| Formula | Symmetry | Case | Functional | Remark | Result | observed |
|---|---|---|---|---|---|---|
| ordered CsCl0.5Br0.5 | R-3m, No. 166 | sulfur atom occupying a bromine lattice site (S_Br), 1 in every 7 substituted | PBE0 | - | calculated highest occupied to lowest unoccupied eigenvalue gap 2.751 eV; net spin magnetization integrated over the cell 1 μ_B; maximum local spin moment 0.510 μ_B | - |
| PdCoSi4 | P4/mmm, No. 123 | gold atom occupying a palladium lattice site (Au_Pd), 1 in every 4 substituted | DFT (PBEsol) | - | a-axis length 3.794 Å; c lattice constant 5.900 Å; average of the 8 shortest interatomic distances from the doping site 2.542 Å; relative variation of the volume per atom 1.318 % | - |
| Ir2Cu | I4/mcm | (101) surface, 7.1 Å film | DFT (PBEsol) | - | electronic DOS in a window of about ±0.2 eV centered on the Fermi energy 1.109 states/eV per atom | - |
| ordered Sn0.5Ge0.5 | P-6m2, No. 187 | - | DFT (PBE) | - | electronic DOS in a window of about ±0.2 eV centered on the Fermi energy 0.047 states/eV per atom | - |
| tetratantalum hafnium pentacarbide | C2/m, No. 12 | - | DFT (PBEsol) | - | minimum distance between any two atoms 2.214 Å | - |
| ordered Zn0.25Cd0.75S | P-43m, No. 215 | chlorine atom occupying a sulfur lattice site (Cl_S), 1 in every 16 substituted | DFT (PBE) | - | calculated largest eigenvalue gap in the neighborhood of the Fermi level 1.140 eV; calculated highest occupied to lowest unoccupied eigenvalue gap 0.000 eV | - |
| L10 iron palladium(110) slab | - | slab thickness = 9.4 Å | BLYP | - | electronic DOS in a window of about ±0.2 eV centered on the Fermi energy 0.887 states/eV per atom; spin polarization near E_F -61.59 %; maximum local spin moment 3.177 μ_B | - |
| CoPtCu | P3m1 | (11-20) surface, 6.6 Å film | DFT (PBEsol) | - | calculated E_g 0.00 eV | - |
| HfSnO4(100) slab | Cmmm, No. 65 | slab thickness = 13.4 Å | DFT (r2SCAN) | - | VBM depth below vacuum 7.76 eV | - |
| HgZnSSe(11-20) slab | P3m1, No. 156 | slab thickness = 8.1 Å | RPBE | - | EA 4.04 eV | - |
| PbSnO2 | P4mm | sheet, 4 layers | rev-vdW-DF2 | - | energy of cleavage 0.74 J m-2 | - |
| Mg4SnGeSi2N8 | P1, No. 1 | - | DFT (PBEsol) | - | atomic volume 11.7 A^3/atom | - |
| GeCr2SiSe6 | - | sheet | DFT (PBE) | - | EA 4.73 eV | - |
| Tl2VCS(11-20) slab | P-6m2, No. 187 | slab thickness = 6.8 Å | PW91 | doubtful | maximum local spin moment 1.008 μ_B | - |
| LiGdOS | P4/nmm, No. 129 | biaxially strained by -0.5% in the ordered crystal's own (001) plane | DFT (PBE) | - | a-axis length 3.860 Å; c lattice constant 8.653 Å | - |
| cadmium silicon arsenide | - | slab model of the (11-20) surface, about 8 Å thick, orientation given in the ordered crystal's axes, with phosphorus in place of the outermost arsenic | DFT (PBE) | - | mean nearest-neighbour distance 2.375 Å; thickness excluding van der Waals radii 7.257 Å; separation between a replacement atom and the closest atom in the rest of the thin film 2.155 Å | - |
| NiAs-type chromium antimonide(10-10) slab | P6_3/mmc, No. 194 | slab thickness = 6.8 Å | DFT (PBE) | doubtful: it includes the strain energy of another functional's geometry | E_surf 0.91 J m-2 | - |
| Ta3NbC3 | R3m, No. 160 | phosphorus atom occupying a carbon lattice site (P_C) (site 2 of 3), 1 in every 12 substituted | vdW-DF-C09 | - | electronic DOS in a window of about ±0.4 eV centered on the Fermi energy 0.378 states/eV per atom | - |
| cristobalite-like boron phosphate | - | neutral native boron interstitial (B_i), 30-atom host supercell | DFT (PBEsol) | - | net spin magnetization integrated over the cell 1 μ_B; maximum local spin moment 0.223 μ_B | - |
| CuCrTiS4 | Imma, No. 74 | - | DFT (PBEsol) | - | magnetic moment per atom 0.41 μB per atom | - |
| fcc copper(110) slab | - | slab thickness = 7.5 Å | DFT (PBEsol) | - | E_surf 1.91 J m-2 | Cu (Fm-3m): mean surface energy = 1.65 J/m² (solid-vapour) |
| CaSc2ZrO6 | P2_1/c, No. 14 | - | rigid-ion Morse (force field) | - | atomic volume 12.8 A^3/atom | - |
| Ti2CN | P-3m1 | - | PET-OMat-S (machine-learned potential) | - | atomic volume 9.9 A^3/atom | - |
| AlCu(11-20) slab | R-3m, No. 166 | slab thickness = 8.3 Å | RPBE | doubtful: it includes the strain energy of another functional's geometry | E_surf 0.99 J m-2 | - |
| ordered Mg0.5Cd0.5Se(11-20) slab | R3m, No. 160 | slab thickness = 6.4 Å | DFT (PBEsol) | - | calculated E_g 1.98 eV | - |
| ilmenite-type lithium niobate | - | - | DFT (r2SCAN) | - | calculated E_g 4.43 eV | LiNbO3 (R3c): band gap = 3.88 eV (UV absorption edge) |
| samarium oxychloride | P4/nmm, No. 129 | - | HSE06+D3(BJ)-ATM | - | magnetic moment per atom 1.67 μB per atom | - |
| SnSi5(11-20) slab | P3m1, No. 156 | hydrogen-terminated film, 6.0 Å thick | DFT (PBEsol) | - | E_surf with the bulk solid and H2 molecules as reference states 0.124 J m-2 | - |
| Co2SiO4 | I41/amd | Al substituting for Si, 1 in 4 | DFT (PBE) | - | electronic DOS in a window of about ±0.4 eV centered on the Fermi energy 0.626 states/eV per atom; spin polarization near E_F -94.24 %; net spin magnetization integrated over the cell 25 μ_B; maximum local spin moment 2.569 μ_B | - |
| Al3AsSb2 | P3m1 | (11-20) surface, 8.5 Å film | DFT (PBE) | doubtful: it includes the strain energy of another functional's geometry | E_surf 0.56 J m-2 | - |
| WMo2(10-10) slab | P-3m1, No. 164 | slab thickness = 11.5 Å | DFT (r2SCAN) | - | calculated E_g 0.00 eV | - |
| titanium monosilicide(010) slab | Cmmm, No. 65 | slab thickness = 4.1 Å | DFT (PBE) | doubtful: it includes the strain energy of another functional's geometry | E_surf 1.00 J m-2 | - |